{"compound": "KNbO3", "space_group": "Amm2", "system": "+1.6% biaxial strain in the (010) plane, other dimensions held", "method": "DFT-PBEsol", "remark": "without LO-TO splitting", "highest Γ-point phonon frequency [cm^-1]": 585, "lab value": "unstrained KNbO3 (orthorhombic perovskite, Amm2): highest zone-centre phonon 600 cm⁻¹ (ceramic, 300 K, Raman)"}
{"compound": "TiVMoCo", "space_group": "F-43m", "method": "DFT-PBEsol", "elastic tensor component C44 [GPa]": 80.20, "direction-averaged ωp [eV]": 3.228, "bulk resistivity × MFP, directional mean [10⁻¹⁶ Ω m²]": 17.28, "Voigt-Reuss-Hill Poisson ratio ν_VRH": 0.300, "polycrystalline longitudinal sound velocity [km s⁻¹]": 6.624, "polycrystalline shear wave velocity [km s⁻¹]": 3.541}
{"compound": "Ba2MgCd3Sb4", "space_group": "C222", "method": "DFT-r2SCAN", "mass density [g/cm^3]": 5.992, "⟨dNN⟩ [Å]": 3.078, "cell parameter a [Å]": 6.442, "b [Å]": 15.01, "unit-cell parameter c [Å]": 6.441, "avg. distance from Mg to its 8 NNs [Å]": 3.062}
{"compound": "ordered CdSe0.5Te0.5", "space_group": "P3m1, No. 156", "method": "PBE0+SOC", "remark": "without LO-TO splitting", "highest Γ-point phonon frequency [cm^-1]": 173}